DFT results

Calculations on L21 HoAu₂In with PBEsol yield a volume of 20.5 Å^3/atom. Measurements on it find a volume of 20.27 Å³/atom (diffraction).